| Formula | Space group | Theory | R2SCAN gap without the coupling [eV] | experimental value |
|---|---|---|---|---|
| Ruddlesden-Popper Ba3Zr2S7 | I4/mmm, No. 139 | r2SCAN | 0.80 | Ba3Zr2S7 (P42/mnm): band gap = 1.28 eV (single crystal, 295 K, photoluminescence peak) |
| IrHCl4 | C2/c, No. 15 | r2SCAN | 2.26 | - |
| K6H4S | Cmcm | r2SCAN | 2.87 | - |
| K2SrThS4 | P2/m, No. 10 | r2SCAN | 2.76 | - |